At the PET-OMat-S (machine-learned potential) level, rhombohedral tantalum ruthenium chromium nitride TaRu<sub>2</sub>CrN<sub>4</sub> (space group No. 160) (remark: without LO-TO splitting) shows a highest optical phonon frequency at Γ of 617 cm⁻¹.
According to TASK, monoclinic Ir<sub>2</sub>BiAsS<sub>2</sub> (space group No. 4) has an electron effective mass m* of 0.69 m_e.
According to rigid-ion Morse (force field), tetragonal calcium zirconium oxide Ca<sub>4</sub>Zr<sub>3</sub>O<sub>10</sub> (space group No. 139) (P = 6 GPa) has a mean atomic volume of 14 Å³ per atom.
At the vdW-DF2 level, orthorhombic tungsten molybdenum germanide W<sub>2</sub>MoGe<sub>6</sub> (space group No. 21) shows a mean atomic volume of 17 Å³ per atom.
At the LDA level, beta-Li3N (space group P63/mmc) (+3% shear strain between [11-20] and [1-100]) shows a directionally averaged hole effective mass (harmonic mean) of 1.119 m_e, a strain energy per atom of 1.082 meV/atom and a shear stress σ<sub>s</sub> of 1.396 GPa.
According to PBEsol, orthorhombic CuHSe (space group No. 40) (remark: doubtful: the gap is so narrow that the bands may be inverted) has a directionally averaged hole effective mass (harmonic mean) of 0.133 m_e.
At the PET-OMAD-S (machine-learned potential) level, rhombohedral In<sub>4</sub>Al<sub>3</sub>As<sub>4</sub>Bi<sub>3</sub> (space group No. 160) shows a mean atomic volume of 30 Å³ per atom.
According to r2SCAN, tetragonal CaPdBN (space group No. 129) (biaxial ε<sub>∥</sub> = +3%, (110) plane) has a mean atomic volume of 14 Å³ per atom.
According to AM05, rhombohedral cadmium lanthanum manganese oxide CdLa<sub>2</sub>MnO<sub>6</sub> (space group No. 148) has a total magnetic moment per atom of 0.3 μ_B/atom.
According to vdW-DF-cx, hexagonal Ti-Sn compound TiSn (space group No. 194) has an average DOS within approximately ±0.2 eV of the Fermi level of 0.442 states/eV per atom.
At the PBEsol level, rhombohedral La-Rh-Ag-In compound La<sub>4</sub>RhAg<sub>2</sub>In (space group No. 166) (biaxial ε<sub>∥</sub> = +1%, (0001) plane) shows an average DOS within approximately ±0.2 eV of the Fermi level of 0.777 states/eV per atom, a strain energy per atom of 1.727 meV/atom and a ⟨σ<sub>∥</sub>⟩ (tension positive) of 1.030 GPa.
According to r2SCAN, tetragonal Nb-Ta-Fe compound NbTa<sub>2</sub>Fe<sub>3</sub> (space group No. 123) has an average DOS within approximately ±0.2 eV of the Fermi level of 0.689 states/eV per atom, a spin polarization near the Fermi level of 57.09 %, a highest spin magnetic moment among all atomic sites of 1.697 μB and a m<sub>L</sub> (most magnetic element) of 0.028 μB.
At the PBEsol+SOC level, α-Fe2O3 (space group R-3c) shows an average DOS within approximately ±0.2 eV of the Fermi level of 1.267 states/eV per atom, a highest spin magnetic moment among all atomic sites of 3.229 μB and a maximum magnitude of the site-projected orbital moment of 0.074 μB. When it is measured, the ordered moment is 5 μB (α, corundum, for Fe, approximate, neutron diffraction).
At the PET-MAD-S 1.6 (machine-learned potential) level, tetragonal lead tin zinc selenide Pb<sub>2</sub>SnZnSe<sub>4</sub> (space group No. 123) shows a G<sub>VRH</sub> of 23.56 GPa, a Hill-averaged Young's modulus of 60.72 GPa, a C11 of 79.06 GPa, a C12 of 46.08 GPa, a C13 of 17.54 GPa and a C33 of 110.0 GPa.
At the r2SCAN level, orthorhombic Cu<sub>3</sub>MnSe<sub>2</sub>S<sub>2</sub> (space group No. 35) shows a mean atomic volume of 21 Å³ per atom.
At the r2SCAN level, tetragonal calcium titanium trioxide (space group No. 140) (-0.75% uniaxial strain parallel to [001]) (remark: doubtful) shows an electron effective mass m* of 0.86 m_e.
According to PET-OMat-S (machine-learned potential), orthorhombic V-Rh compound VRh (space group No. 65) (biaxial ε<sub>∥</sub> = -3%, (001) plane) has a mean atomic volume of 13 Å³ per atom. Experimentally, unstrained VRh (P4/mmm) has a volume of 13.58 Å³/atom (diffraction).
At the PBEsol level, Cr3FeCo4 (space group I4/mmm) (+3% biaxial strain in the (001) plane) (remark: doubtful) shows an average DOS within approximately ±0.4 eV of the Fermi level of 1.101 states/eV per atom, a highest spin magnetic moment among all atomic sites of 2.132 μB, a strain energy per atom of 19.94 meV/atom, a ⟨σ<sub>∥</sub>⟩ (tension positive) of 9.950 GPa and a spin polarization near the Fermi level of -4.08 %.
At the r2SCAN level, tetragonal yttrium orthoniobate (space group No. 141) shows an elastic Debye temperature θ<sub>D</sub> of 425.1 K.
At the HSE06 level, hexagonal Hf-Pd-Ga compound HfPdGa (space group No. 189) (remark: doubtful) shows an average DOS within approximately ±0.2 eV of the Fermi level of 0.218 states/eV per atom.
According to r2SCAN, tetragonal SrCu<sub>2</sub>SiS<sub>4</sub> (space group No. 113) has a mean atomic volume of 21 Å³ per atom.
According to PBEsol, monoclinic aluminum bismuth oxide AlBiO<sub>3</sub> (space group No. 12) (biaxial ε<sub>∥</sub> = -2%, (001) plane) has an electron effective mass m* of 0.72 m_e.
At the r2SCAN level, orthorhombic Mn-Cu-Au compound Mn<sub>2</sub>CuAu<sub>3</sub> (space group No. 65) (sheared by +3.6% between the [001] and [100] axes) shows an average DOS within approximately ±0.4 eV of the Fermi level of 0.409 states/eV per atom and a highest spin magnetic moment among all atomic sites of 4.127 μB.
At the DD-r2SCANH level, cubic potassium metaniobate (P = 16 GPa) shows a theoretical energy gap of 3.5 eV.